Calculated properties

Within r2SCAN, LuYAl2O6 in Pmc2_1 is found to have a ρ of 6.83 g cm⁻³, an E<sub>hull</sub> (compound itself excluded from the hull) of 8 meV per atom and an E<sub>coh</sub> of 6.87 eV/atom. Within r2SCAN, hexagonal Ge<sub>6</sub>B<sub>7</sub>As<sub>6</sub>N<sub>7</sub> in P-6 is found to have a volume per atom of 17.6 Å³/atom. orthorhombic BiSbSe<sub>2</sub>S<sub>2</sub> in Cmc2<sub>1</sub> was studied in r²SCAN+rVV10, where its volume per atom equals 26.1 Å³/atom. Within r2SCAN, a (101)-oriented tetragonal CaPdAl<sub>6</sub> surface in P4/mmm is found to have a vacuum work function of 3.72 eV. hexagonal LuInO<sub>3</sub> in P6<sub>3</sub>cm was studied in r2SCAN, where its magnetic moment per atom equals 0.00 μ_B/atom. tetragonal WSi<sub>2</sub>O<sub>7</sub> in P4<sub>2</sub>2<sub>1</sub>2 was studied in r2SCAN, where its ρ equals 3.91 g cm⁻³, its E<sub>hull</sub> (compound itself excluded from the hull) equals 40 meV per atom and its E<sub>coh</sub> equals 6.42 eV/atom. orthorhombic Nb<sub>2</sub>O<sub>5</sub> in P2<sub>1</sub>2<sub>1</sub>2 was studied in HSE06, where its calculated direct band gap equals 3.27 eV. When Nb2O5 (orthorhombic T-phase, Pbam) is measured, the band gap is 3.42 eV (powder, UV-vis spectroscopy). triclinic Ag<sub>31</sub>Pb<sub>2</sub>Cu<sub>16</sub>O<sub>4</sub>(PO<sub>4</sub>)<sub>15</sub> in P1 was studied in r²SCAN, without spin-orbit coupling, at 300 K, where its electron effective mass for density of states calculations equals 3.56 m₀ and its density of states effective mass of holes m<sub>dh</sub> equals 5.20 m₀.